Calculated properties

In the lab, LaHfNO2 (Pnma) at ambient pressure shows a band gap of 3.35 eV. At the r²SCAN+rVV10 level, LaHfNO2 (space group Pmma) (at 7.5 GPa) shows a calculated smallest valence-to-conduction band gap at the same k-point of 1.677 eV. At the GGA-PBEsol level, Mg1 Pd1 Y1 (space group P6₃/mmc, No. 194) shows a formation energy per atom of -0.6 eV per atom. At the r²SCAN level, ordered CoNiGe₀.₅Si₀.₅ (space group P4mm, No. 99) shows a density of electronic states g(E) within roughly 0.2 eV on either side of the Fermi level of 0.650 states/eV per atom, a spin polarisation in the vicinity of the Fermi level of -76.98 % and a largest local spin magnetic moment μ_spin of 1.166 μB. At the SevenNet-0 (machine-learned potential) level, Sc5BiSe4 (space group Immm) shows a formation energy per atom of -1.4 eV per atom.